Computed values

## Yb2Ti2O7 (space group Fd-3m)
r2SCAN0 results
stiffness matrix element C33: 404 GPa
stiffness matrix element C44: 114 GPa
stiffness matrix element C66: 114 GPa

## B2 nickel monoaluminide
r2SCAN+rVV10 results
stiffness matrix element C33: 238 GPa
stiffness matrix element C44: 139 GPa
stiffness matrix element C66: 139 GPa
experiment: C44 = 113 GPa (β2 (CsCl type), single crystal, 298 K)

## B2 YMg (space group Pm-3m)
PBE0 results
stiffness matrix element C33: 62.3 GPa
stiffness matrix element C44: 46.7 GPa
stiffness matrix element C66: 46.7 GPa
experiment: C44 = 39 GPa

## bixbyite yttrium oxide
revTPSS results
stiffness matrix element C33: 210 GPa
stiffness matrix element C44: 70.7 GPa
stiffness matrix element C66: 70.7 GPa
experiment: C44 = 67 GPa (cubic, single crystal, 298 K)

## half-Heusler zirconium nickel tin (space group F-43m)
r²SCAN results
stiffness matrix element C33: 257 GPa
stiffness matrix element C44: 73.4 GPa
stiffness matrix element C66: 73.4 GPa

## PdH (space group Fm-3m)
SCAN results
stiffness matrix element C33: 220 GPa
stiffness matrix element C44: 64.0 GPa
stiffness matrix element C66: 64.0 GPa

## cobalt disulfide (space group Pa-3)
B3LYP results
stiffness matrix element C33: 49.2 GPa
stiffness matrix element C44: 45.3 GPa
stiffness matrix element C66: 91.1 GPa

## rhombohedral boron carbide (space group R-3m)
r2SCANh results
stiffness matrix element C33: 557 GPa
stiffness matrix element C44: 159 GPa
stiffness matrix element C66: 209 GPa

## cubic Sc2O3 (space group Ia-3)
optB88-vdW results
stiffness matrix element C33: 273 GPa
stiffness matrix element C44: 87.5 GPa
stiffness matrix element C66: 87.5 GPa

## hcp Zn (space group P63/mmc)
OFR2 results
stiffness matrix element C33: 61.6 GPa
stiffness matrix element C44: 36.2 GPa
stiffness matrix element C66: 77.9 GPa
experiment: C33 = 61 GPa (single crystal, 298 K, adiabatic), C44 = 38.3 GPa (hcp, single crystal, 298 K), C66 = 63.6 GPa (single crystal, 295 K, ultrasonic pulse)

## cobalt triantimonide (space group Im-3)
HSEsol results
stiffness matrix element C33: 226 GPa
stiffness matrix element C44: 63.5 GPa
stiffness matrix element C66: 63.5 GPa

## neodymium scandate (space group Pnma)
GGA-PBEsol results
stiffness matrix element C33: 288 GPa
stiffness matrix element C44: 86.0 GPa
stiffness matrix element C66: 103 GPa

## tetragonal zircon bismuth vanadate (space group I41/amd)
vdW-DF-cx results
stiffness matrix element C33: 276 GPa
stiffness matrix element C44: 35.8 GPa
stiffness matrix element C66: 8.8 GPa

## AlSb (space group F-43m)
SCAN results
stiffness matrix element C33: 86.3 GPa
stiffness matrix element C44: 41.7 GPa
stiffness matrix element C66: 41.7 GPa
experiment: C44 = 40.76 GPa (single crystal, 298 K)

## brownmillerite dicalcium ferrite
AM05 results
stiffness matrix element C33: 194 GPa
stiffness matrix element C44: 61.3 GPa
stiffness matrix element C66: 58.0 GPa

## cubic magnesium germanide
optB86b-vdW results
stiffness matrix element C33: 113 GPa
stiffness matrix element C44: 44.0 GPa
stiffness matrix element C66: 44.0 GPa
experiment: C44 = 47 GPa (single crystal, 298 K, adiabatic)

## iodargyrite (silver iodide)
rev-vdW-DF2 results
stiffness matrix element C33: 42.7 GPa
stiffness matrix element C44: 3.7 GPa
stiffness matrix element C66: 3.8 GPa
experiment: C33 = 35.4 GPa (wurtzite, 298 K), C44 = 3.73 GPa (295 K), C66 = 3.99 GPa (wurtzite, 298 K)

## γ'-MoC (space group P63/mmc)
r2SCAN+rVV10 results
stiffness matrix element C33: 498 GPa
stiffness matrix element C44: 157 GPa
stiffness matrix element C66: 190 GPa

## chalcopyrite ZnSnP2 (space group I-42d)
HSE results
stiffness matrix element C33: 114 GPa
stiffness matrix element C44: 55.8 GPa
stiffness matrix element C66: 55.1 GPa

## H-phase Ti2AlN
AM05 results
stiffness matrix element C33: 304 GPa
stiffness matrix element C44: 135 GPa
stiffness matrix element C66: 130 GPa

## ReB4 (space group P63/mmc)
r2SCANh results
stiffness matrix element C33: 1088 GPa
stiffness matrix element C44: 204 GPa
stiffness matrix element C66: 250 GPa

## γ-titanium aluminide (space group P4/mmm)
BLYP results
stiffness matrix element C33: 158 GPa
stiffness matrix element C44: 92.7 GPa
stiffness matrix element C66: 38.9 GPa

## antifluorite diberyllium boride
PBE0 results
stiffness matrix element C33: 244 GPa
stiffness matrix element C44: 130 GPa
stiffness matrix element C66: 130 GPa

## tephroite (manganese orthosilicate)
rVV10 results
stiffness matrix element C33: 78.0 GPa
stiffness matrix element C44: 25.4 GPa
stiffness matrix element C66: 31.3 GPa